Computed values

When Sr2Zn2InGa5 (space group C2, No. 5) is calculated with GGA-PBEsol, the volume is 20.9 A^3/atom. We ran GGA-PBEsol on Mg3Cu2Pb2P4 (space group P-3m1, No. 164) and found that its volume is 19.1 A^3/atom. When Pb4SnSe3Te2 (space group R-3m, No. 166) is calculated with GFN1-xTB (tight binding), the volume is 26.7 A^3/atom. When Fe4AlSi3 (space group P4/mmm, No. 123) ((100) biaxial strain, ε = -1.6%) is calculated with GGA-PBEsol, the volume is 10.2 A^3/atom. We ran GGA-PBEsol on Ag2Cu4Pt3Sn3 (space group P3m1, No. 156) and found that its volume is 15.9 A^3/atom. When GeSi13 (space group Cm) (at 0.5 GPa) is calculated with r2SCAN meta-GGA, the volume is 20.2 A^3/atom. We ran r2SCAN meta-GGA on Zr6NiGe2 (space group P-62m, No. 189) and found that its volume is 19.7 A^3/atom. When Ti3Fe2Pd (space group P4/mmm) is calculated with OFR2, the volume is 13.4 A^3/atom. When C4Te6 (space group P2_1/c, No. 14) is calculated with rVV10, the volume is 27.4 A^3/atom. We ran GGA-PBEsol on Ba2MgBi2 (space group Cmc2_1, No. 36) (-0.8% uniaxial strain parallel to [010]) and found that its volume is 38.8 A^3/atom. When Sr2CoPO6 (space group Fm-3m) is calculated with r2SCAN meta-GGA, the volume is 10.7 A^3/atom. We ran r2SCAN+D3(BJ) on Ta2SnS4Se2 (space group P3m1, No. 156) ((0001) biaxial strain, ε = +1.2%) and found that its volume is 22.4 A^3/atom. When Ge3H10Cl2N2O4 (space group P-1, No. 2) is calculated with MACE-MPA-0+D3(BJ) (machine-learned potential), the volume is 12.3 A^3/atom. We ran r2SCAN+D3(BJ) on MgVI4 (space group P2/m, No. 10) and found that its volume is 33.2 A^3/atom. When Ti3Ni4 (space group I4/mmm, No. 139) is calculated with r2SCAN+rVV10, the volume is 12.8 A^3/atom. Experimentally, Ti3Ni4 (R-3) has a volume of 13.03 Å³/atom (293 K, diffraction). When gamma-Si3N4 (space group Fd-3m, No. 227) (+1.6% uniaxial strain parallel to [110]) is calculated with GGA-PBEsol, the volume is 8.4 A^3/atom. Measurements on unstrained Si3N4 (P63/m) find a volume of 10.39 Å³/atom (200 K, diffraction). When gamma-MoC (space group P-6m2) (-1% uniaxial strain along [1-100]) is calculated with GGA-PBEsol, the volume is 10.1 A^3/atom. When C2H6Br5SeTa (space group Cmc2_1, No. 36) (2 GPa) is calculated with HSE06+D3(BJ), the volume is 17.1 A^3/atom. When Sc2PdGa2 (space group Amm2, No. 38) is calculated with MACE-MPA-0 (machine-learned potential), the volume is 18.1 A^3/atom. We ran GGA-PBEsol on Lu2Si2O7 (space group C2/m) (at 3 GPa) and found that its volume is 12.3 A^3/atom. In experiments on Lu2Si2O7 (C2/m) at ambient pressure, the volume is 12.51 Å³/atom (293 K, diffraction). When PdFeCo6 (space group Cmmm) is calculated with GGA-PBEsol, the volume is 11.1 A^3/atom. We ran r2SCAN meta-GGA on LaAlP2O6 (space group R-3m) and found that its volume is 11.5 A^3/atom. When Ga5Al3N8 (space group R3m, No. 160) is calculated with PET-OMAD-S (machine-learned potential), the volume is 11.0 A^3/atom. We ran TM on AuSnBi (space group P-43m, No. 215) and found that its volume is 26.3 A^3/atom.